First-principles data

orthorhombic calcium chloride in Pnnm, no. 58 / r²SCAN+D3(BJ)-ATM / volume 27.5 Å³ per atom [experiment: volume = 28.09 Å³/atom (diffraction)]